Formula & Symmetry & Case & lab value & Theory & V/N [Å³ per atom] \\
\hline
dolomite-type SrB$_2$SnO$_6$ & R$\bar{3}$ & under biaxial strain of +1% in the (0001) plane & unstrained SrB2SnO6 (R-3): volume = 11.82 Å³/atom (diffraction) & PET-MAD-S 1.6 (machine-learned potential) & 12.0 \\
alpha-lithium aluminum oxide & - & - & LiAlO2 (P41212): volume = 10.43 Å³/atom (345 K, diffraction) & GGA-PBEsol & 8.2 \\